formula, space group, case, lab value, method, result
chromium sesquiselenide, "P-31c, no. 163", -, Cr2Se3 (R-3): volume = 19.49 Å³/atom (diffraction), r2SCAN meta-GGA, volume 20.4 Å³/atom
VCa2O3, "Immm, no. 71", -, -, HSE06 hybrid DFT, largest spin moment on one atom 2.587 μB
InVO3, "P63/mmc, no. 194", lattice fixed to that of VGaO3, -, DFT (PBEsol), net magnetic moment 0.40 μB/atom
ordered W0.5Mo0.5S0.5Te1.25Se0.25, "Cm, no. 8", -, -, r²SCAN0, calculated smallest direct gap 2.304 eV